First-principles data

| compound | symmetry | case | lab value | method | remark | result |
|---|---|---|---|---|---|---|
| Li3Co2VO6 | C2/m | - | - | DFT-PBEsol | - | highest spin moment of any atom 1.499 Bohr magnetons |
| CuGa2O4 | Fd-3m | - | - | revPBE | not the ground state | highest spin moment of any atom 0.565 Bohr magnetons |
| Cs2MoHgF6 | Fm-3m | - | - | RPBE+U | - | highest spin moment of any atom 1.746 Bohr magnetons |
| Cu2GaVSe4 | I-4 | - | - | DFT-PBE | - | highest spin moment of any atom 1.785 Bohr magnetons |
| Na4Cr3CoO8 | P2/m | - | - | PBE+U | - | highest spin moment of any atom 2.940 Bohr magnetons |
| RbGd2Au3Te5 | Cmcm | - | - | PBE+U | - | highest spin moment of any atom 6.890 Bohr magnetons |
| Na2LiNi3O6 | P-1 | (010) plane strained biaxially by -4.5% | - | hybrid DFT (HSE06) | - | highest spin moment of any atom 0.866 Bohr magnetons |
| Ni3SO6 | R3 | - | - | DFT-PBE | not the ground state | highest spin moment of any atom 1.580 Bohr magnetons |
| CrTaO4 | Cmmm | - | - | PBEsol+U | - | highest spin moment of any atom 2.710 Bohr magnetons |
| rutile FeF2 | P42/mnm | +1% uniaxial strain along [001] | unstrained FeF2 (rutile, P42/mnm): ordered moment = 3.93 μB (single crystal, for Fe, high-energy nonresonant magnetic x-ray diffraction) | DFT-PBEsol | - | highest spin moment of any atom 3.490 Bohr magnetons; strain energy 0.202 meV/atom; uniaxial stress (tension positive) 1.082 GPa |
| CaMnSSe | Cm | - | - | AM05 | - | highest spin moment of any atom 4.245 Bohr magnetons |
| Mn2RhNiAs2 | Pm | - | - | DFT-PBE | - | highest spin moment of any atom 3.430 Bohr magnetons |
| AsFe2SbO6 | R3m | - | - | DFT-PBE | not the ground state | highest spin moment of any atom 4.004 Bohr magnetons |
| Al2VO5 | I4_1/amd | - | - | PBE+U | - | highest spin moment of any atom 1.000 Bohr magnetons |
| SrGeCrNbO6 | F-43m | - | - | DFT-PBE | - | highest spin moment of any atom 2.622 Bohr magnetons |
| Li4Fe2O5 | C2/c | - | - | DFT (r2SCAN) | - | highest spin moment of any atom 3.930 Bohr magnetons |
| NaV8O13 | P1 | - | - | DFT (r2SCAN) | - | highest spin moment of any atom 1.810 Bohr magnetons |
| SbFeO3 | P4mm | - | - | DFT (LDA) | - | highest spin moment of any atom 3.327 Bohr magnetons |
| NaFeF3 | Cmcm | ferromagnetic (001) sheets with alternating magnetization | NaFeF3 (Pnma): ordered moment = 4.25 μB (for Fe, at 2 K, by neutron diffraction, on a powder) | PBE+U | - | highest spin moment of any atom 3.640 Bohr magnetons |
| Ni3BSi | I4/mcm | - | - | DFT-PBE | - | highest spin moment of any atom 0.000 Bohr magnetons |
| MnFeCoSi | I-4 | - | MnFeCoSi (F-43m): ordered moment = 2.22 μB (polycrystal, for Mn, 295 K, XMCD sum rules) | DFT-PBE | - | highest spin moment of any atom 2.470 Bohr magnetons |
| SrMnBi2 | I-4m2 | +2.25% uniaxial strain along [110], other dimensions held | SrMnBi2 (I4/mmm): ordered moment = 3.75 μB (for Mn, at 10 K, by neutron diffraction, on a single crystal) | DFT (r2SCAN) | - | highest spin moment of any atom 4.112 Bohr magnetons |
| TiVO4 | P2_1/c | - | - | WC | - | highest spin moment of any atom 0.703 Bohr magnetons |
| Na2Ni2Si2O7 | Ama2 | - | - | PBE+U | - | highest spin moment of any atom 1.810 Bohr magnetons |